| Crystal | Space group | System | experimental value | Method | Remark | Result |
|---|---|---|---|---|---|---|
| rock salt rubidium fluoride | - | uniaxial [110] strain of -1% | - | PBEsol | - | E(ε) − E(0) 0.221 meV per atom; uniaxial stress (+ tensile, − compressive) -0.346 GPa |
| tetragonal SrCuO2 | - | +1.5% [001] uniaxial strain, lateral dimensions fixed | SrCuO2 (Cmcm): optical gap = 1.42 eV (roughly, for light polarised along the Cu–O chains, at 300 K, by optical absorption and photoreflectance, on a single crystal) | optB88-vdW | - | computed E_gap 0.00 eV |
| Ti2N2Se | P-3m1, No. 164 | - | - | r2SCAN | - | computed E_gap 0.00 eV |
| TiTa2W6 | P-31m | - | - | r2SCAN | - | heat of formation -0.07 eV/atom |
| Fe2MnNiGe8 | Immm | - | - | SevenNet-l3i5 (machine-learned potential) | - | lowest optical phonon frequency at Γ (imaginary shown as negative) -31.43 cm-1 |
| Y3ScO6 | R-3, No. 148 | P = 8 GPa | - | HSE06 | - | computed E_gap 6.47 eV |
| PbZrSn2O7 | P21/m | - | - | MACE-MPA-0 (machine-learned potential) | - | Voigt–Reuss–Hill shear modulus 45.51 GPa; E_VRH 119.7 GPa; Poisson's ratio from the Hill-averaged bulk and shear moduli 0.315; longitudinal wave velocity of the polycrystalline aggregate 5.062 km s⁻¹; transverse sound velocity v_t of the polycrystalline aggregate 2.633 km s⁻¹; θ_D from the mean sound velocity 356.5 K |
| Be2Zn5S7 | R3m, No. 160 | (0001) in-plane biaxial strain of +3% | - | HSE06 | - | ε_⊥ (normal to the (0001) plane) -1.557 % |
| C30H36Br2N2O4 | P-1, No. 2 | - | - | TM | doubtful | m_e* 4.17 m0 |
| AgNCO | P21/m | at 1.5 GPa | - | PBEsol+D3(BJ) | doubtful | direction-averaged hole mass m_h (harmonic mean) 1.256 m0 |
| TiRuFeAl | F-43m | - | - | PBEsol | - | incompressibility 208 GPa |
| Ag2CoAl3 | P4/mmm | - | - | MACE-MPA-0 (machine-learned potential) | - | C44 34.08 GPa; Poisson's ratio from the Hill-averaged bulk and shear moduli 0.346; longitudinal wave velocity of the polycrystalline aggregate 4.842 km s⁻¹; transverse sound velocity v_t of the polycrystalline aggregate 2.347 km s⁻¹; θ_D from the mean sound velocity 320.3 K |
| NbZnGa | P63/mmc | - | - | PET-OMat-S (machine-learned potential) | - | C44 93.84 GPa; Poisson's ratio from the Hill-averaged bulk and shear moduli 0.297; longitudinal wave velocity of the polycrystalline aggregate 5.220 km s⁻¹; transverse sound velocity v_t of the polycrystalline aggregate 2.806 km s⁻¹; θ_D from the mean sound velocity 370.4 K |
| Ge3Si3N8 | R3, No. 146 | uniaxial [0001] strain of -3% | - | evGW@r2SCAN | - | computed E_g^dir 5.594 eV |
| Zr2CrMnFe2 | Cmcm, No. 63 | - | - | WC | doubtful: it includes the strain energy of another functional's geometry | heat of formation -0.20 eV/atom |
| rock salt neptunium monoselenide | - | - | - | PBEsol | - | atomic volume 23.0 Å³ per atom |
| Sr2Ni2SnSi3 | Cm, No. 8 | - | - | r2SCAN | - | shortest Sr–neighbor distance in the first coordination shell 3.134 angstrom; distance from Sr to its farthest first-shell neighbor 3.642 angstrom |
| RuPd3Ir2Si3 | Imm2, No. 44 | - | - | PET-OMat-S (machine-learned potential) | - | heat of formation -0.51 eV/atom |
| Ag7Cu | C2/m, No. 12 | - | - | PBEsol | - | incompressibility 123 GPa |
| Sr2CuAuO4 | C2/m, No. 12 | - | - | AM05 | - | computed E_g^dir 1.243 eV |
| Mg2Sn4Se5Te | P3m1 | - | - | PET-OMAD-S (machine-learned potential) | - | heat of formation -0.64 eV/atom |
| silver gallium disulfide (AgGaS2) | R-3m, No. 166 | [11-20]–[1-100] shear strain: +2.25% | unstrained AgGaS2 (chalcopyrite, I-42d): band gap = 2.64 eV | r2SCAN | - | computed E_gap 1.14 eV |
| Ba3OS2 | P-3m1 | P3m1 order with 17% unlike pairs | - | HSE06 | - | D_calc 4.782 g cm⁻³; average nearest-neighbor distance 3.037 angstrom; unit-cell edge length a 4.308 angstrom; c-axis lattice parameter 21.27 angstrom |
| MgRuIn | Amm2, No. 38 | - | - | HSE06 | without LO-TO splitting | highest Γ-point phonon frequency 338 cm-1 |